DFT results

r2SCAN+SOC run on ThAl4C4 in I4/m, neutral Th-on-Al antisite, 27-atom cell finished: density of electronic states g(E) within roughly 0.4 eV on either side of the Fermi level = 0.102 states/eV per atom
DFT-PBE run on fluorite CdF2(110) surface in Fm-3m, No. 225, 5.6-Å-thick slab finished: calculated E_g = 2.62 eV; vs experiment: bulk CdF2 (Fm-3m): band gap = 8.0 eV (approximate value)
rev-vdW-DF2 run on TiHfGe2Si2 in F222, No. 22, neutral missing Si atom (V_Si), 36-atom host supercell, chemical potentials taken from the elemental phases (remark: doubtful: it includes the strain energy of another functional's geometry) finished: formation enthalpy = 1.98 eV
PBE+D3(BJ) run on Bi2SbTe3 in P3m1, No. 156, neutral Sb on the Bi site (Sb_Bi) (site 2 of 4), 36-atom host supercell, chemical potentials taken from the elemental phases finished: formation enthalpy = 0.26 eV
DFT (r2SCAN) run on zinc-blende SnGe finished: density of electronic states g(E) within roughly 0.4 eV on either side of the Fermi level = 0.044 states/eV per atom, shear modulus (VRH average) = 36.11 GPa, Young's modulus (Voigt–Reuss–Hill average) = 88.77 GPa, elastic constant C11 = 89.00 GPa, elastic constant C12 = 37.44 GPa, elastic constant C44 = 45.25 GPa
DFT-PBEsol run on NbZrHfN3 in Imm2, No. 44 finished: unit-cell edge length a = 3.159 angstrom, b = 4.465 angstrom, lattice parameter c = 9.544 angstrom, density ρ = 9.981 g cm⁻³, average nearest-neighbor distance = 2.215 angstrom, shortest interatomic contact = 2.187 angstrom
PET-OMat-S+D3(BJ) (machine-learned potential) run on SnGeS4 in I41/a finished: mean atomic volume = 23.6 Å³ per atom
DFT-PBEsol run on Li2TaNbS6 in R3 finished: formation energy = -1.06 eV atom⁻¹
PW91 run on MnCoBaGe2(010) surface in Fdd2, No. 43, 5.3-Å-thick slab (remark: doubtful) finished: density of electronic states g(E) within roughly 0.2 eV on either side of the Fermi level = 0.517 states/eV per atom, degree of spin polarisation around E_F = 23.76 %
hybrid DFT (HSE06) run on HfTiO4 in P2/c finished: calculated minimum direct band gap = 4.572 eV
DFT (r2SCAN) run on Sc3GaO6 in R-3, No. 148, neutral missing Sc atom (V_Sc) (site 1 of 2), 40-atom host supercell, chemical potentials taken from the elemental phases finished: formation enthalpy = 15.04 eV
DFT-PBEsol run on Ga4Te2SeS, freestanding sheet finished: calculated E_g = 1.22 eV
PET-OMat-S (machine-learned potential) run on InScN2 in R-3m, No. 166, neutral interstitial Li (Li_i), 28-atom supercell under +1.6% (0001) biaxial strain ({111} of the parent cubic lattice), pure-element chemical potentials finished: formation enthalpy = 2.37 eV
DFT (r2SCAN) run on D022 Al3Ta(100) surface, 15.3-Å-thick slab finished: E_surf = 2.15 J/m^2
HSE06@PBE run on Li3PS2Se2 in Fmm2, No. 42 (remark: doubtful: the step to a band edge, which was taken from another method's bands, may not hold here) finished: calculated minimum direct band gap = 3.268 eV
DFT (LDA) run on AuCoFe2(110) surface in Pmmm, No. 47, 8.7-Å-thick slab finished: density of electronic states g(E) within roughly 0.2 eV on either side of the Fermi level = 1.062 states/eV per atom, largest atomic spin magnetic moment = 2.737 μB
SevenNet-0 (machine-learned potential) run on hexagonal GaP finished: mean atomic volume = 20.9 Å³ per atom; vs experiment: GaP (F-43m): volume = 20.24 Å³/atom (diffraction)
DFT-PBEsol run on CdI2-type NiTe2 finished: unit-cell edge length a = 3.828 angstrom, lattice parameter c = 5.148 angstrom, density ρ = 7.979 g cm⁻³, average nearest-neighbor distance = 2.564 angstrom, shortest interatomic contact = 2.564 angstrom; vs experiment: a = 3.869, c = 5.308 Å (melonite, cadmium iodide type), density = 7.575 g/cm³ (hexagonal, 300 K)
rev-vdW-DF2 run on 2H-MoSe2, Nb-on-Mo substitution (Nb_Mo), biaxial ε_∥ = +3.6% on (0001), doping level 1/8 (remark: doubtful) finished: total spin magnetic moment of the cell = 0.209 μB, largest atomic spin magnetic moment = 0.035 μB
DFT-PBE run on wurtzite GaN in P63mc, (10-10) surface, 5.6 Å film finished: calculated E_g = 1.81 eV; vs experiment: bulk GaN (wurtzite, P63mc): band gap = 3.39 eV (298 K)
DFT-PBEsol run on Cr3S4-type Co3Se4(001) surface, 5.3-Å-thick slab finished: average nearest-neighbor distance = 2.181 angstrom, extent of the slab's atomic coordinates along the surface normal = 4.427 angstrom, shortest interatomic contact = 2.141 angstrom
PET-OMAD-S (machine-learned potential) run on MoWGe2Si2 in P4mm, No. 99, neutral missing Ge atom (V_Ge) (next to 1 Mo, 5 Si and 4 W), 24-atom host supercell, chemical potentials taken from the elemental phases finished: formation enthalpy = 1.92 eV
DFT-PBEsol run on ZrHf3O8 in P2/m, No. 10, neutral interstitial Li (Li_i), 24-atom host supercell, chemical potentials taken from the elemental phases finished: formation enthalpy = 0.07 eV
WC run on AlInGaScO6 in Cm, No. 8 (remark: doubtful: it includes the strain energy of another functional's geometry) finished: formation energy = -2.53 eV atom⁻¹